Computed values

compound	symmetry	system	experiment	theory	remark	result
CdZn₃Se₂Te₂	No. 25	-	-	r2SCAN meta-GGA	without LO-TO splitting	highest phonon wavenumber at q = 0 (without LO–TO splitting) 208 cm⁻¹
TiMo₂S₄Te₂	No. 156	-	-	rev-vdW-DF2	-	E_form -0.82 eV per atom
V₂CO	No. 194	-	-	WC	-	density of states within about 0.2 eV of the Fermi energy 0.606 states/eV per atom
Ti₄FeRh	No. 123	-	-	MS-PBEl	-	E_form -0.45 eV per atom
Ti₄CoCu₈Al₃	No. 123	at 16 GPa	-	GGA-PBEsol	-	cell volume per atom 12.0 Å³ per atom
MnGa₂S₄	No. 164	-	-	rVV10	not the ground state	E_form -0.74 eV per atom
Cu2CdSiS4	Aem2	-	Cu2CdSiS4 (Pmn21): volume 19.24 Å³/atom (diffraction)	GGA-PBEsol	-	cell volume per atom 18.9 Å³ per atom
TiRh₄Zn₂Ge	No. 123	+2% (001) biaxial strain	-	r2SCAN meta-GGA	-	cell volume per atom 13.8 Å³ per atom
AuInSnTe₄	No. 82	fixed AgInSnTe₄ cell	-	HSE06 hybrid DFT	-	average electron effective mass 0.09 m_0
Ge₃C	No. 44	-	-	HSE06 hybrid DFT	-	calculated E_gap 0.00 eV
Mg3CuN	Pm-3m	-	-	r2SCAN meta-GGA	-	mass density 3.368 g/cm3; ⟨dNN⟩ 2.275 Å; unit-cell parameter a 4.202 Å; average nearest-neighbor distance at the 2-coordinate Mg site 2.101 Å
Ga₆As₅Sb	No. 156	-	-	GFN1-xTB (tight binding)	-	Voigt–Reuss–Hill shear modulus 24.92 GPa; Young's modulus E in the Hill approximation 65.16 GPa; C11 91.53 GPa; C12 43.48 GPa; C13 32.40 GPa; C33 107.2 GPa
chalcopyrite CuGaS₂	-	-	volume 18.72 Å³/atom (diffraction)	PET-OMAD-S (machine-learned potential)	-	cell volume per atom 18.3 Å³ per atom
C₆H₉N₃S₂	No. 4	+1.5% (001) biaxial strain	-	HSE06+D3(BJ)	doubtful: the cell isn't fully relaxed	calculated Eg^dir 2.864 eV; hole eff. mass (directional harmonic avg.) 2.852 m_0; ΔE vs. the undeformed cell 0.239 meV/atom; average in-plane normal stress (+ tensile, − compressive) 0.273 GPa
Ti₂Ta₂SSe₇	No. 156	-	-	OFR2	-	density of states within about 0.4 eV of the Fermi energy 0.425 states/eV per atom
CoNb₂O₆	No. 136	-	-	r2SCAN meta-GGA	doubtful	average electron effective mass 1.73 m_0
Ge₃PbC₄	No. 6	-	-	GFN1-xTB (tight binding)	-	cell volume per atom 15.1 Å³ per atom
Mg₄Pd₃Cu	No. 47	-	-	r2SCAN+D3(BJ)+SOC	doubtful: it includes the strain energy of another functional's geometry	total energy with respect to the I4/mmm-ordered phase -0.884 meV/atom
NbCo₂Cu	No. 139	fixed MoCo₂Cu cell	-	HSE06 hybrid DFT	-	magnetic moment 0.42 μB per atom
Cu2ZnSnO4	P-1	P-1 order	-	GGA-PBEsol	doubtful	hole eff. mass (directional harmonic avg.) 2.454 m_0
PbMn₂STe₂	No. 44	-	-	GGA-PBEsol	not the ground state	maximum atom-resolved spin moment 4.213 μ_B
C12H12N2Te2	P-1	at 4 GPa	-	r2SCAN+D3(BJ)	-	average electron effective mass 0.76 m_0
ZnFe₂Se₄	No. 12	-	-	GGA-PBEsol	-	mass density 6.835 g/cm3; ⟨dNN⟩ 2.405 Å; unit-cell parameter a 12.69 Å; lattice constant b 3.586 Å; lattice parameter c 5.947 Å; cell angle beta (conventional cell) 117.7 deg
Li2HgSiSSe3	Cm	-	-	MACE-MPA-0 (machine-learned potential)	-	Voigt–Reuss–Hill shear modulus 15.27 GPa; Young's modulus E in the Hill approximation 39.51 GPa; ν (Hill average) 0.293; polycrystalline longitudinal sound velocity 3.422 km/s; speed of sound (shear waves, polycrystal) 1.850 km/s; θD from elastic constants 213.7 K